crystal, space group, system, functional, result, experiment
scheelite-type CaMoO4, -, -, DFT (r2SCAN), bulk modulus B 85 GPa, bulk modulus = 82 GPa (high-pressure X-ray diffraction)
cubic Fe4Co3Ni, Im-3m, -, DFT-PBEsol, average volume per atom 11.0 Å³/atom, -
CuPdTe3, P3m1, no spin, r²SCAN+rVV10, formation energy -0.18 eV per atom, -
monoclinic Ga2Si, P2/c, -, DFT (r2SCAN), average volume per atom 19.6 Å³/atom, -
trigonal Mg2Ti3, P-3m1, -, DFT (r2SCAN), D_calc 3.35 g/cc; decomposition energy (negative if stable) 38 meV atom⁻¹; atomisation energy per atom 3.46 eV per atom; density of states at the Fermi level 0.63 per eV per atom, -
orthorhombic SrSn2O5, Pbam, -, "PET-MAD, harmonic, on a structure that the potential relaxed and DFT didn't", "lowest Γ-point optical phonon frequency from a machine-learned potential (negative if imaginary) 81 cm-1; MLIP highest zone-center phonon frequency without the non-analytical correction 725 cm-1; lowest phonon frequency at cell-doubling wavevectors from a machine-learning potential (negative if imaginary) 54 cm-1; wavenumber of the largest imaginary mode from a machine-learned force field (written as negative, 0 if absent) 0 cm-1; MLIP maximum phonon frequency 740 cm-1; mean phonon frequency ⟨ω⟩ (MLIP) 343 cm-1", -
orthorhombic Ag2SiO3, P212121, -, r²SCAN+rVV10, D_calc 6.11 g/cc; decomposition energy (negative if stable) 9 meV atom⁻¹; atomisation energy per atom 4.88 eV per atom, density = 6070 kg/m³ (orthorhombic)
monoclinic ScGaAl2O6, Cm, -, AFQMC on the volume (with the RPA's size correction), bulk modulus K calculated with AFQMC 168 GPa; AFQMC equilibrium volume 10.57 Å³/atom; AFQMC volume correction 0.4 %, -
orthorhombic AcRhS3, Pnma, -, r²SCAN+rVV10, net magnetic moment μ 0.00 Bohr magnetons per atom, -
ZnSnP2, Pna21, -, DFT (r2SCAN), formation energy -0.27 eV per atom, ZnSnP2 (I-42d): formation enthalpy = -86.6 kJ/mol
In2RuMoSe6, P1, -, r²SCAN+rVV10, D_calc 6.11 g/cc; decomposition energy (negative if stable) 61 meV atom⁻¹; atomisation energy per atom 4.01 eV per atom, -
tetragonal Ba8MgCr2TiRu4O24, P4/mmm, -, DFT (r2SCAN), maximum local magnetic moment 2.22 μ_B; saturation magnetisation μ_0M_s 0.14 T; energy by which FM order is favored over the best competing order -195 meV per magnetic atom, -